Computed values

[PET-OMAD-S (machine-learned potential)] SrWSe4 (I4_1/a): volume per atom = 28.6 Å³/atom
[DFT (r2SCAN)] HfTaSi (Ima2): formation energy per atom = -0.68 eV atom⁻¹
[DFT (LDA)] Pt2TeS (Fmmm) (remark: doubtful: it relaxed to a cell whose proportions differ from the given one's by over 8%): formation energy per atom = -0.20 eV atom⁻¹
[DFT (PBEsol)] B11 TiAu (P4/nmm): ρ_calc = 12.40 g/cm^3, average nearest-neighbor distance = 2.701 Å, unit-cell parameter a = 3.303 Å, unit-cell parameter c = 6.012 Å, ⟨d⟩ from the Au site to its 12 NNs = 2.909 Å [experiment: a = 3.335, c = 6.028 Å]
[PBE0@PBE] InAlSb2 (P3m1): computed electronic band gap = 1.76 eV
[PET-OMAD-S (machine-learned potential)] NiAs-type PtSn (P6_3/mmc) (remark: without LO-TO splitting): highest Γ-point phonon frequency = 187 cm⁻¹
[DFT (PBEsol)] Mg3InC (Pm-3m): N(E) within ~0.2 eV of E_F = 0.320 states/eV per atom, Hill-averaged shear modulus G_H = 42.17 GPa, isotropic Young's modulus in the Voigt–Reuss–Hill (VRH) scheme = 104.1 GPa, single-crystal elastic constant C11 = 120.5 GPa, single-crystal elastic constant C12 = 37.63 GPa, single-crystal elastic constant C44 = 42.66 GPa
[DFT (PBEsol)] silver subfluoride (Ag2F) (P-3m1), +2% [1-100] uniaxial strain, lateral dimensions fixed: N(E) within ~0.2 eV of E_F = 0.126 states/eV per atom, free-carrier plasma energy averaged over all directions = 4.658 eV, orientationally averaged ρλ figure of merit = 22.95 10⁻¹⁶ Ω m², strain-induced change in total energy = 2.184 meV per atom, uniaxial stress (+ tensile, − compressive) = 2.337 GPa
[rigid-ion Morse (force field)] MgZnO2 (P-4m2): volume per atom = 11.9 Å³/atom
[rSCAN] antifluorite Mg2Si, -2.25% (001) biaxial strain: computed electronic band gap = 0.28 eV [experiment: unstrained Mg2Si (Fm-3m): band gap = 0.77 eV (extrapolated to 0 K)]
[DFT (PBEsol)] rock-salt SrS, uniaxial strain ∥ [001]: -0.5%: computed electronic band gap = 2.27 eV [experiment: unstrained SrS (Fm-3m): band gap = 4.1 eV (298 K)]
[DFT (PBE)] rock-salt TaC (Fm-3m), at 10 GPa: volume per atom = 10.7 Å³/atom [experiment: TaC (Fm-3m) at ambient pressure: volume = 11.04 Å³/atom (diffraction)]